Computed values

GFN1-xTB (tight binding) run on ordered AlP0.5As0.5 in R-3m (remark: without LO-TO splitting) finished: top zone-centre optical mode = 273 cm-1
LDA run on Ga3 Ta1 in Pm-3m (remark: doubtful) finished: Fermi-surface average of vF = 5.141 10⁵ m/s
PET-OMAD-S (machine-learned potential) run on β-brass (CuZn) in Pm-3m finished: volume per atom = 12.3 Å^3/atom; vs experiment: volume = 12.77 Å³/atom (diffraction)
GGA-PBEsol run on IrRhAg2 in P3m1 finished: compression modulus = 196 GPa
GGA-PBEsol run on Ba2AlGaSi2H2 in Cm finished: formation energy per atom = -0.49 eV/atom
LDA run on HfZrBSi in P4/mmm, on the lattice of HfZrCSi finished: density of electronic states g(E) within roughly 0.2 eV on either side of the Fermi level = 0.359 states/eV per atom, Fermi-surface average of vF = 7.098 10⁵ m/s
GGA-PBE run on cubic boron phosphide finished: volume per atom = 11.8 Å^3/atom; vs experiment: volume = 11.77 Å³/atom (diffraction)
GGA-PBEsol run on Al1 As1 Ga1 N1 in Pmm2 (remark: doubtful) finished: room-temperature resistivity = 65.4 micro-ohm cm
PET-OMAD-S (machine-learned potential) run on Zn2TeSe in P-4m2 finished: volume per atom = 25.1 Å^3/atom
LDA run on BaCd3O4 in Pm-3m finished: formation energy per atom = -1.44 eV/atom
r²SCAN run on galena (lead sulfide) finished: calculated energy gap = 0.70 eV; vs experiment: band gap = 0.41 eV (direct)
GGA-PBEsol run on magnesium metasilicate (MgSiO3) in R-3c finished: arithmetic mean of the Voigt and Reuss shear moduli = 59.23 GPa, Hill Young's modulus EH = 150.2 GPa, elastic modulus C11 = 256.0 GPa, elastic modulus C12 = 91.09 GPa, elastic modulus C13 = 44.92 GPa; vs experiment: MgSiO3 (perovskite, Pnma): shear modulus = 184.2 GPa (298 K, Voigt-Reuss-Hill average); MgSiO3 (phase not stated): Young's modulus = 90 GPa (ceramic)
r²SCAN run on C1 Hf1 N1 Nb1 in P3m1 finished: compression modulus = 284 GPa
HSE06 run on Al2 As2 In1 N1 in I-4m2, biaxially strained by +2% in the (001) plane, cell otherwise fixed finished: calculated min. direct gap = 0.391 eV
r2SCAN+D3(BJ) run on rock-salt MgSe in Fm-3m finished: volume per atom = 20.0 Å^3/atom
r²SCAN run on Ca1 Sb2 Zn2 in P-3m1, at 1.5 gigapascals finished: cell length a = 4.404 angstrom, c-axis lattice parameter = 7.375 angstrom, theoretical density = 5.554 g/cm^3, average nearest-neighbor distance = 2.772 angstrom, minimum first-shell distance around Ca = 3.172 angstrom, maximum distance from Ca to its first-shell neighbors = 3.172 angstrom; vs experiment: Ca1 Sb2 Zn2 (trigonal CaAl2Si2 type, P-3m1) at ambient pressure: a = 4.434, c = 7.449 Å (173 K, single crystal x-ray diffraction)
GGA-PBEsol run on Ca1 Cu5 in P6/mmm, at the lattice parameters of YCu5 finished: e-ph resistivity at 300 K (I ∥ ab) = 6.732 micro-ohm cm, phonon resistivity ρph parallel to c at T = 300 K = 3.812 micro-ohm cm, electron-phonon coupling constant λ = 0.193, electronic MFP λe (T = 300 K) = 17.77 nm
GGA-PBEsol run on zincblende zinc selenide in F-43m, (111)-plane biaxial strain: +2% finished: strain energy per atom = 6.483 meV per atom, mean in-plane stress σ∥ (positive = tensile) = 2.490 GPa
GW (G0W0 from PBE) run on Al2PSb in P-4m2, +2% uniaxial strain along [100], other dimensions held finished: calculated energy gap = 1.12 eV
LDA run on thallium tantalum selenide (Tl3TaSe4) in I-43m (remark: doubtful: it includes the strain energy of another functional's geometry) finished: formation energy per atom = -0.44 eV/atom
PET-OMAD-S (machine-learned potential) run on GaAl2SbAs2 in I-4m2 finished: formation energy per atom = -0.26 eV/atom
r²SCAN run on Ir3 Mo1 in P-6m2 finished: e-ph resistivity at 300 K (I ∥ ab) = 12.88 micro-ohm cm, phonon resistivity ρph parallel to c at T = 300 K = 21.72 micro-ohm cm, electron-phonon coupling constant λ = 0.501, electronic MFP λe (T = 300 K) = 5.144 nm
r²SCAN run on L12 hafnium trialuminide in Pm-3m finished: electron-phonon coupling constant λ = 0.378, electronic MFP λe (T = 300 K) = 11.36 nm
GFN1-xTB (tight binding) run on 3C-silicon carbide, (001)-plane biaxial strain: -0.5% (remark: doubtful) finished: hole effective mass mh* harmonically averaged over directions = 0.726 m₀; vs experiment: unstrained SiC (3C, F-43m): hole mass = 0.45 m_e